First-principles data

BaGaSi in P63/mmc / anisotropic Eliashberg theory in PBEsol / superconducting critical temperature Tc (anisotropic Migdal–Eliashberg) 5.8 K
Sr2GeC3H2 in No. 166 / r²SCAN / calculated density 3.63 g/cm3 / energy above the convex hull of competing phases 51 meV per atom / cohesion energy 4.75 eV/atom / DOS(EF) 0.21 per eV per atom
calcium cadmium antimonide (CaCd2Sb2) in No. 164 / r2SCAN+rVV10 / min. optical phonon freq. (Γ point) 49 cm^-1 / max. Gamma-point phonon frequency (incl. LO/TO splitting) 194 cm^-1 / average frequency ω_avg of the polar lattice vibrations 136 cm^-1
cesium indium oxide (CsInO) in No. 160 / r2SCAN+rVV10 / total magnetic moment per atom 0.00 μB/atom
NaO12P3Sn4 in No. 161 / r2SCAN+rVV10 / ε(0) 8.4
scandium beryllium carbide (ScBeC) in No. 187 / PBEsol / total magnetic moment per atom 0.00 μB/atom
sodium palladium arsenide (Na8Pd3As) in No. 160 / r²SCAN / total magnetic moment per atom 0.00 μB/atom
NaNbSSe in No. 156, temperature: 300 / PBEsol / largest principal value of the PBEsol BTE lattice thermal conductivity tensor at 300 K 11.12 W m⁻¹ K⁻¹ / PBEsol lattice thermal conductivity along the least conductive direction at 300 K 2.98 W m⁻¹ K⁻¹ / PBEsol ratio of κph along the most conductive direction to κph along the least conductive at 300 K 3.7 / PBEsol-BTE mean phonon thermal conductivity at 300 K neglecting phonon-isotope scattering 8.56 W m⁻¹ K⁻¹ / phonon ⟨Γ/ω⟩ at 300 K (PBEsol, BTE) 1.2 % / MFP above which phonons contribute half of κL at 300 K from the Boltzmann transport equation with PBEsol 29.2 nm
grattarolaite (Fe3O7P) / r2SCAN+U / lowest zone-center optical mode frequency found in either magnetic configuration 21 cm^-1 / Γ-point spin-phonon shift 26 cm^-1
rubidium potassium telluride (RbKTe2) in No. 194 / HSE06 / calculated electronic band gap 1.46 eV
low-pressure magnesium boron nitride / r²SCAN / high-frequency dielectric constant 3.84 / lowest optical phonon frequency 53 cm^-1 / max. Gamma-point phonon frequency (incl. LO/TO splitting) 1848 cm^-1 / dielectric factor 1/ε∞ − 1/ε0 in the Fröhlich coupling 0.146
WCrMnAl intermetallic in No. 216 / PBE / calculated density 9.96 g/cm3 / energy above the convex hull of competing phases 50 meV per atom / cohesion energy 5.06 eV/atom / DOS(EF) 0.83 per eV per atom
Ni3GeSb in P-6m2 / r²SCAN / calculated density 8.86 g/cm3 / energy above the convex hull of competing phases 19 meV per atom / cohesion energy 4.32 eV/atom / DOS(EF) 0.45 per eV per atom
thorium aluminum boride (Th2Al2B9) in No. 139 / r²SCAN / total magnetic moment per atom 0.00 μB/atom
double perovskite Ba2CdO6Te / HSE06 / calculated min. direct gap 2.97 eV / calculated density 6.94 g/cm3 / energy above the convex hull of competing phases -59 meV per atom; vs experiment: Ba2CdO6Te (I4/m): band gap = 3.3 eV (powder, diffuse reflectance)
PdHg2 intermetallic in No. 139 / r2SCAN+rVV10 / formation enthalpy -0.11 eV/atom
AgSn4As4P in R-3m / r2SCAN, from the optical spectrum / Drude plasma energy ħω_p 6.01 eV
Cd4N2Te in No. 146 / r²SCAN / formation enthalpy 0.21 eV/atom
TlAg2Te2 in I4/mmm / r²SCAN / maximum phonon frequency ω_max at the Gamma point (no NAC) 130 cm^-1 / lowest optical phonon frequency 28 cm^-1 / vibrational frequency of thallium moving in phase with its own copies 25 cm^-1
GaHKSb in No. 156 / HSE06 / calculated electronic band gap 1.52 eV
scandium aluminum oxide (ScAl3O6) in No. 1 / PBEsol / ε(0) 6.2
cesium aluminum titanium oxide (CsAlTiO4) in No. 82 / r2SCAN+rVV10 / calculated density 3.29 g/cm3 / energy above the convex hull of competing phases 16 meV per atom / cohesion energy 6.06 eV/atom
AlBi2BrCl4Se2 in No. 2 / r2SCAN+rVV10 / formation enthalpy -1.18 eV/atom
CLuNTa in No. 129 / r2SCAN+rVV10 / formation enthalpy -1.39 eV/atom